GW (G0W0 from r2SCAN) run on Cd2Be2S3Se (P3m1) finished: calculated energy band gap = 2.3 eV
PBEsol run on PdCuSbO (P4/nmm), on the lattice of PdCuAsO finished: calculated energy band gap = 0.0 eV
HSE06 run on CuRuNbW (P2/m) finished: calculated energy band gap = 0.0 eV
HSE06 run on palladium trifluoride (R-3c), +1.8% shear strain between [1-100] and [11-20] finished: calculated energy band gap = 0.0 eV
HSE03 run on Y2Pt2Zn (Immm) finished: calculated energy band gap = 0.0 eV
HSE06 run on CdMgO2 (R-3m) finished: calculated energy band gap = 2.9 eV
rMS-RPBEl run on gold(I) sulfide (Pn-3m), at 2 GPa finished: calculated energy band gap = 2.1 eV
PBEsol run on α-zinc diphosphide, +1% biaxial strain in the (001) plane finished: calculated energy band gap = 1.3 eV; vs experimental value: unstrained ZnP2 (P41212): band gap = 2.14 eV (300 K, indirect absorption edge)
LDA run on Zr2MoN (C2/m) finished: calculated energy band gap = 0.0 eV
HSE06 run on CrBa2SbO6 (Fm-3m) finished: calculated energy band gap = 2.7 eV
HSE06 run on Be4Na4AsP3 (Imm2) finished: calculated energy band gap = 1.9 eV
rev-vdW-DF2 run on Zn2Ga2YLa (P-3m1) finished: calculated energy band gap = 0.0 eV
HSE06 run on TlSe-type GaInSe2 (I4/mcm) finished: calculated energy band gap = 0.3 eV
PBEsol run on InYAgNaI6 (R3), +2% biaxial strain in the (0001) plane, other dimensions held finished: calculated energy band gap = 2.2 eV
r2SCAN run on BeCaBaN2 (Cmcm) finished: calculated energy band gap = 1.4 eV
DD-PBE0 run on CsGaS2 (R-3m), on the lattice of CsScS2 finished: calculated energy band gap = 2.4 eV
WC run on CrB-type yttrium monosilicide finished: calculated energy band gap = 0.0 eV; vs experimental value: band gap = 0 eV (metallic, no gap)
HSE06 run on HfRuRhGa (F-43m), +3% biaxial strain in the (001) plane finished: calculated energy band gap = 0.0 eV
r2SCAN run on D0a Cu3Ti, -1% uniaxial strain along [100] finished: calculated energy band gap = 0.0 eV
SCAN run on tantalum (Im-3m) finished: calculated energy band gap = 0.0 eV; vs experimental value: band gap = 0 eV (a metal, no gap)
GW (G0W0 from HSE06) run on Ruddlesden-Popper Ba2SnO4 (I4/mmm), +1% uniaxial strain along [001], other dimensions held finished: calculated energy band gap = 5.0 eV
PBEsol run on Mg3Pb3Se5Te (P3m1) finished: calculated energy band gap = 1.2 eV
HSE06 run on cubic spinel zinc gallate, -1.5% uniaxial strain along [110] finished: calculated energy band gap = 4.4 eV
PBEsol run on antiperovskite ZnMn3N finished: calculated energy band gap = 0.0 eV
HSE06 run on PdTi2Zr (P4/mmm) finished: calculated energy band gap = 0.0 eV
HSE06 run on GaCu2Mg (Fm-3m) finished: calculated energy band gap = 0.0 eV
r2SCAN50 run on CdP2 (Pna21), -1.5% uniaxial strain along [010], other dimensions held finished: calculated energy band gap = 4.2 eV; vs experimental value: unstrained CdP2 (P43212): band gap = 2.06 eV (single crystal, 300 K)
LDA run on Ba2Fe2OSe2F2 (I4/mmm) finished: calculated energy band gap = 0.0 eV
HSE06 run on Cu2CoI4 (I-42m) finished: calculated energy band gap = 2.5 eV
HSE06 run on Bi4Mg5Ca (P-3m1) finished: calculated energy band gap = 0.5 eV
HSE12s+SOC run on Nb2HfSrO8 (C2/m) finished: calculated energy band gap = 6.0 eV
HSE12+SOC run on Zn5S2Se2Te (R3m), -1.5% biaxial strain in the (10-10) plane finished: calculated energy band gap = 1.3 eV